DFT results

compound; symmetry; method; result; experimental value
Ga2SiTe; No. 122; a fit to the RPA's screening (on r2SCAN's bands); inverse screening length 1.17 Å⁻¹; -
CaGe4O9; No. 150; G0W0@r2SCAN; computed E_g,dir − E_g (G0W0, no excitonic effects) 0.06 eV; -
Ag2HgSiSeS3; No. 7; r2SCAN+rVV10; "crystallographic density D_x 5.67 g/cm3; signed distance to the hull of all other phases (positive above) 29 meV/atom; atomisation energy per atom 3.36 eV/atom"; -
Ca2Sn3O8; No. 12; r²SCAN; ε_∞ (r2SCAN) 3.44; -
CuCdAlTe3; No. 122; r²SCAN; formation energy -0.46 eV/atom; -
HfTi3(30-31); No. 194; r²SCAN; work function Φ 3.87 eV; -
MnNbO4; P-1; r²SCAN; "G-modulus 77 GPa; Young's modulus 199 GPa"; -
ScSbS3; No. 166; r2SCAN+rVV10; net magnetization 0.00 μB/atom; -
O'-form P2O5; -; r2SCAN+rVV10; average volume per atom 11.3 Å3/atom; volume = 11.50 Å³/atom (233 K, diffraction)
NaSrSnNbO6(001); No. 4; r2SCAN+rVV10; "depth of the valence band maximum below the vacuum level in semilocal DFT 5.99 eV; electron affinity (semilocal DFT) 2.00 eV"; -
Y2CuGe; No. 38; r2SCAN+rVV10; average volume per atom 22.3 Å3/atom; -
Sc5N4; No. 166; r2SCAN+rVV10; average volume per atom 12.8 Å3/atom; -
BaNi2Cu3; Cmcm; r²SCAN; "crystallographic density D_x 7.49 g/cm3; signed distance to the hull of all other phases (positive above) 34 meV/atom; atomisation energy per atom 3.81 eV/atom; electronic DOS g(E_F) 0.72 per eV per atom"; -
CsGaP; Immm; r2SCAN+rVV10; formation energy -0.49 eV/atom; -
Au8In3Sn(10-1); No. 8; BEEF-vdW, on RPBE's structures; "E_ads of COOH (BEEF-vdW) -0.18 eV; BEEF-vdW adsorption energy difference (COOH minus HCOO) 1.05 eV; E_ads of HCOO (BEEF-vdW) -1.22 eV"; -
Heusler Cu2HfAl(110); -; r²SCAN; surface formation energy 1.94 J/m2; -